With GFN1-xTB (tight binding), we obtain for anti-CdI2-type dititanium monoxide (#164) (shear strain of +4.5% between the [0001] and [11̄00] directions) an average DOS within approximately ±0.2 eV of the Fermi level of 2.298 states/eV per atom, an average vF of 0.786 10⁵ m/s, an E(ε) − E(0) of 5.923 meV/atom and a stress in shear of 3.360 GPa.
Calculations on rhombohedral CS₁₄ (#166) (pressure: 1 GPa) with HSE06+BSE yield an exciton binding energy (lowest direct state) of 1.298 eV and an EX (lowest bright state) of 3.051 eV.
With HSE03, we obtain for TiWInC (P63mc) an average DOS within approximately ±0.2 eV of the Fermi level of 0.332 states/eV per atom.
With PET-OMAD-S (machine-learned potential), we obtain for L12 TiPt₃ (ε_[110] = -1%, uniaxial) a V/N of 14.7 Å³ per atom. In experiments on unstrained TiPt3 (Pm-3m), the volume is 14.80 Å³/atom (diffraction).
Calculations on rhombohedral H₆NiO₃F₃ (#160) with HLE17 yield an average DOS within approximately ±0.4 eV of the Fermi level of 0.201 states/eV per atom, a near-EF spin polarization of 99.62 % and a maximum local spin moment of 1.008 Bohr magnetons.
With LAK, we obtain for rhombohedral Ru₃Co₂Al₅ (#166) (pressure: 6 GPa) an average DOS within approximately ±0.2 eV of the Fermi level of 0.442 states/eV per atom.
With DFT-PBEsol, we obtain for Sc2PdSi2 (C2/m) (+1.2% uniaxial strain along [001]) an E(ε) − E(0) of 1.199 meV/atom and an axial stress under uniaxial loading (tensile positive) of 1.900 GPa.
Calculations on orthorhombic MgRuCuZn (#47) ((001) plane strained biaxially by +3.6%, remaining dimensions unchanged) with WC yield an average DOS within approximately ±0.2 eV of the Fermi level of 0.482 states/eV per atom, an average vF of 3.940 10⁵ m/s, an E(ε) − E(0) of 32.70 meV/atom and a ⟨σ∥⟩ (tension positive) of 9.540 GPa.
With DFT (r2SCAN), we obtain for monoclinic Mg₃Pt₂Ga₄ (#12) a lattice parameter a of 9.738 Å, a cell parameter along the b axis of 4.325 Å, a c lattice constant of 8.201 Å, a density of 8.184 g/cm³, a mean nearest-neighbor separation of 2.602 Å and a ∠(a, c) of the conventional cell of 119.4 degrees.
Calculations on monoclinic La₆Sb₃PSe₂ (#12) with DFT-PBEsol yield a formation energy of -1.57 eV atom⁻¹.
With hybrid DFT (HSE06), we obtain for orthorhombic Ga₅N₂PAs₂ (#44) (remark: doubtful) a calculated smallest direct gap of 0.408 eV.
With rVV10, we obtain for HfSn3SSe7 (P3m1) a K0 of 35 GPa.
Calculations on monoclinic C₂N₂Te₄ (#14) with HSE06+D3(BJ) yield a calculated band-gap energy of 1.79 eV.
With DFT (r2SCAN), we obtain for tetragonal Hf₈NiCo₃ (#123) (biaxially strained by +1.5% in the (001) plane) an out-of-plane strain normal to (001) of -1.942 %.
With MS-B86bl, we obtain for tetragonal UCoAs₂ (#129) a magnetization M of 0.29 μ_B/atom. Experimentally, it has a net moment of 0.45 μB/atom (roughly).
With DFT (r2SCAN), we obtain for Ti6Ge2Pt (P-62m) a V/N of 16.4 Å³ per atom.